How well do first-principles methods describe Rb2MnCl4 (I4/mmm)?

Electronic dielectric constant. In the lab it is 3.2 (K2NiF4 type, along c, 300 K, far-infrared reflectivity) and 2.6 (K2NiF4 type, in the basal plane, 80 K, far-infrared reflectivity). Calculations give 2.76 with r2SCAN+U+rVV10 shifted to the HSE06 gap.

Lattice constant c. In the lab it is 16.14 Å (diffraction), 16.18 Å (K2NiF4 type, X-ray powder diffraction) and 16.172 Å (K2NiF4 type, X-ray powder diffraction). Calculations give 16.28 Å with HSE06 and 15.99 Å with PBEsol.

Density. Measurements give 2.97 g/cm³ (K2NiF4 type, immersion) and 2.96 g/cm³ (K2NiF4 type, pycnometry). Calculations give 2.89 g/cm³ with PBE, 3.067 g/cm³ with PBEsol, 2.902 g/cm³ with HSE06, 3.02 g/cm³ with r2SCAN+U+rVV10, 2.93 g/cm³ with r2SCAN+U, 3.06 g/cm³ with r2SCAN+rVV10 and 2.96 g/cm³ with r2SCAN.

Volume. Experiment gives 29.40 Å³/atom (diffraction). Calculations give 30.06 Å³/atom with HSE06, 29.28 Å³/atom with r2SCAN, 29.71 Å³/atom with r2SCAN+U, 30.19 Å³/atom with PBE, 28.49 Å³/atom with r2SCAN+rVV10, 26.42 Å³/atom with LDA, 28.1 Å³/atom with PBEsol, 28.92 Å³/atom with r2SCAN+U+rVV10, 30.48 Å³/atom with MACE-MPA-0 (machine-learned potential) and 29.68 Å³/atom with HISS.

Lattice constant a. Measurements give 5.051 Å (K2NiF4 type, X-ray powder diffraction). Calculations give 4.99 Å with PBEsol and 5.084 Å with HSE06.

Néel temperature. Measurements give 57 K, 56 K (tetragonal), 55 K and 56.5 K (K2NiF4 type, susceptibility and spin-flop). Calculations give 49 K with r2SCAN+U+rVV10, 49 K with r2SCAN+U+rVV10 fit to orders, Monte Carlo and 43 K with r2SCAN+U fit to orders, Monte Carlo.